Calculated properties

Q: What does r²SCAN give for LaAl4 (I4/mmm) (temperature: 700, phases: crystal)?
A: The crystal volume V at T = 700 K from ab initio MD is 21.92 A^3/atom.

Q: What does r²SCAN give for Ca4ScSn3 (I4/mcm, no. 140)?
A: The shear elastic modulus is 22 GPa and the Young's modulus E is 56 GPa.

Task: estimate the r²SCAN result for Os2FeSb (Fm-3m).
Answer: total magnetic moment per atom 1.12 μ_B/atom

Task: estimate the r²SCAN+D4 result for ScI2 (P-3m1, no. 164) (remark: the magnetic order is undecided).
Answer: total magnetic moment per atom 0.33 μ_B/atom

Task: estimate the r²SCAN result for LiLa2NiO6 (R-3, no. 148).
Answer: calculated density 6.58 g/cm3, energy of cohesion 5.61 eV per atom and D(EF) 0.587 per eV per atom

Task: estimate the learned potential, on a structure that it relaxed and DFT didn't result for a CoNi2OsIr2Pt4(105) slab (P4/mmm, no. 123) (slab: large).
Answer: nitrogen adsorption energy predicted by a machine-learning interatomic potential on a structure optimised by the potential rather than by DFT -0.33 eV, oxygen adsorption energy predicted by a machine-learning interatomic potential on a structure optimised by the potential rather than by DFT 0.48 eV and nitrogen adsorption energy minus oxygen adsorption energy from a machine-learning force field (MLFF), on an MLFF-optimised structure not optimised by DFT -0.80 eV

Task: estimate the r²SCAN, against HSE06's band edges result for H in an interstitial position in BeSiAs2 (P-4m2, no. 115).
Answer: EC − ED 0.57 eV, acceptor energy level EA measured from the top of the valence band 0.74 eV, depth of the deepest CTL from the closest band edge 0.57 eV and H⁺ interstitial formation energy at the valence band edge 1.37 eV

Task: estimate the PBEsol result for NaNbO3 (P-1, no. 2).
Answer: atomic volume 13.7 A^3/atom
Experiment gives NaNbO3 (Pbcm) a volume of 11.89 Å³/atom (diffraction).